1. PdSe2Br6 (P-1), at 3 GPa: GW (G0W0 from r2SCAN) calculated lowest direct bandgap 1.934 eV
2. Zr2ZnGa (P4/mmm), on the lattice of Zr2ZnAl: DFT (LDA) DOS within ~0.2 eV of EF 0.779 states/eV per atom, average band velocity magnitude at EF 3.427 10⁵ m/s
3. Pb2Cd3STe4 (R3m): DFT-HSE06 calculated band gap 1.6 eV
4. Ta2CSe2 (C2/m): BEEF-vdW average volume per atom 19 Å³ per atom
5. Tl2HSBr (P4mm): DFT-PBEsol electron effective mass m* 0.25 m_0
6. MnSn2 (I4/mcm): rev-vdW-DF2 net spin moment 0.7 Bohr magnetons per atom
7. CuZr2N (R-3m): DFT-r2SCAN formation energy from the elements -0.9 eV per atom
8. SrPbSn2O6 (R3), +0.8% uniaxial strain along [0001]: GLLB-SC calculated band gap 4.4 eV
9. YbNi2Si2 (I4/mmm): DFT-HSE06 average volume per atom 15 Å³ per atom
10. Ag2ZrF6 (P-31m): r2SCAN+D3(BJ)-ATM formation energy from the elements -2.8 eV per atom
11. TaOsFeZn (Imm2): HISS DOS within ~0.4 eV of EF 0.241 states/eV per atom, spin polarisation of the electronic states near the Fermi level 88.91 %, largest local spin magnetic moment μ_spin 3.329 μB
12. Ti2S3 (Immm): DFT-PBEsol crystal density 3.837 g/cm3, avg. NN distance rNN 2.402 Å, average distance from S to its 4 nearest neighbors 2.418 Å [observed: Ti2S3 (hexagonal): density = 3.71 g/cm³ (theoretical density)]
13. Mg4CuZn (I422): DFT-r2SCAN average volume per atom 19 Å³ per atom
14. HfZrInAl (P4mm), on the lattice of HfTiInAl: HSEsol DOS within ~0.2 eV of EF 0.490 states/eV per atom, average band velocity magnitude at EF 5.397 10⁵ m/s
15. rhombohedral MoS2, +1% uniaxial strain along [1-100]: HSE06+D3 lowest q = 0 optical phonon frequency ν_opt (minus sign if imaginary) 299.2 cm⁻¹
16. AuGeAs2 (C2/m), +1.5% biaxial strain in the (010) plane, other dimensions held: DFT-HSE06 DOS within ~0.2 eV of EF 0.272 states/eV per atom, average band velocity magnitude at EF 9.901 10⁵ m/s, elastic strain energy 5.168 meV/atom, mean in-plane normal stress in the tension-positive convention 2.606 GPa
17. WPd4 (I4/m): DFT-r2SCAN DOS within ~0.4 eV of EF 0.645 states/eV per atom
18. HfSiCSn (R3m), on the lattice of GeSiCSn: DFT-r2SCAN (remark: without LO-TO splitting) highest phonon wavenumber at q = 0 (without LO–TO splitting) 734 cm⁻¹
19. Ca3AsFBr2 (P4/mmm): MS2 electron effective mass m* 0.43 m_0
20. GaAl2B2As5 (R3m), on the lattice of InAl2B2As5: DFT-r2SCAN (remark: without LO-TO splitting) highest phonon wavenumber at q = 0 (without LO–TO splitting) 606 cm⁻¹
21. SrNiO3 (Pm-3m): DFT-HSE06 (remark: doubtful) average volume per atom 11 Å³ per atom
22. ZrS2 (Fd-3m): SevenNet-0 (machine-learned potential) formation energy from the elements -1.5 eV per atom [observed: ZrS2 (α, P-3m1): formation enthalpy = -577.39 kJ/mol (298 K)]
23. LaScAg2F8 (I4/mmm): BLYP formation energy from the elements -3.3 eV per atom
24. rock-salt MgS: PET-OMat-S (machine-learned potential) average volume per atom 18 Å³ per atom [observed: volume = 17.61 Å³/atom (diffraction)]